First-principles data

Co5Al4Si2 [Immm, orthorhombic] by r²SCAN => ΔHf -0.47 eV/atom
antifluorite Mg2C, without spin polarization by r²SCAN => ΔHf 0.16 eV/atom
MgMn4BeAs4 [P222] by r²SCAN => ΔHf -0.40 eV/atom
Sr4ZnOS4 [R-3m, rhombohedral], without spin polarization by r²SCAN => ΔHf -2.18 eV/atom
Ba2FeTaO6 [Fm-3m, cubic] by r2SCAN+U => ΔHf -3.00 eV/atom
Mg9Mn3N8 [R-3, rhombohedral] by r²SCAN => ΔHf -0.79 eV/atom
P2H3Br3 [P-1, triclinic] by r2SCAN+D4 => ΔHf -0.23 eV/atom
BaZnGe2Se6 [P1, triclinic] by HSEsol => ΔHf -0.86 eV/atom
Ca2FeO4 [Pbca] by r2SCAN+U => ΔHf -2.54 eV/atom
ScNbO4 [P-42_1m, tetragonal] by r²SCAN => ΔHf -3.33 eV/atom
YMnPd2 [Fm-3m, cubic] by r²SCAN => ΔHf -0.65 eV/atom
NaLu2NbO6 [P2_1, monoclinic] by HSE => ΔHf -3.13 eV/atom
Li2WO4 [P2/c] by HSE => ΔHf -2.25 eV/atom [experiment: Li2WO4 (R-3): formation enthalpy -1603 kJ/mol]
Na3PbF6 [P2_1/c, monoclinic] by r²SCAN => ΔHf -2.64 eV/atom
KCd2Zn2Sb3 [P6_3/mmc, hexagonal] by r2SCAN+rVV10 => ΔHf -0.20 eV/atom
SbOCl3 [P-1, triclinic] by r2SCAN+D4 => ΔHf -1.02 eV/atom
LiGaH4 [I4_1/amd, tetragonal] by r²SCAN => ΔHf -0.13 eV/atom
LiBi3O4Br2 [Amm2, orthorhombic] by r2SCAN+rVV10 => ΔHf -1.48 eV/atom
TlScTe2 [R-3m, rhombohedral] by HSE => ΔHf -1.08 eV/atom
NaMgP [P4/nmm] by r²SCAN => ΔHf -0.77 eV/atom
SrSm2Zr4F24 [P4/mmm, tetragonal] by PBE0 => ΔHf -3.96 eV/atom
orthorhombic-I ZrO2 by r²SCAN => ΔHf -3.73 eV/atom [experiment: ZrO2 (baddeleyite, P21/c): formation enthalpy -258.2 kcal/mol]
Rb8LaFe [Fmmm, orthorhombic] by r²SCAN => ΔHf 0.10 eV/atom
KBi [P21/c] by r²SCAN => ΔHf -0.49 eV/atom
LaPt2B [P6222] by r²SCAN => ΔHf -1.01 eV/atom
MoC [P63/mmc] by r²SCAN => ΔHf -0.05 eV/atom [experiment: MoC (phase not stated): formation enthalpy -2 kcal/mol (298 K)]
RbLiMn2Bi2 [P4/nmm, tetragonal] by r2SCAN+rVV10 => ΔHf -0.33 eV/atom
Li2Mg5Ni3O10 [C2/m, monoclinic] by r²SCAN => ΔHf -2.20 eV/atom
ThPS [P4/nmm, tetragonal] by r2SCAN+rVV10 => ΔHf -1.79 eV/atom
CaCuSbF [P4/nmm, tetragonal] by r²SCAN => ΔHf -1.84 eV/atom
Re3Pt [P63/mmc] by GGA-PBE => ΔHf -0.24 eV/atom
zinc blende BP by GGA-PBE => ΔHf -0.43 eV/atom [experiment: formation enthalpy -115 kJ/mol (give or take 0.024, from β-rhombohedral boron and white phosphorus, at 298 K, by fluorine combustion calorimetry)]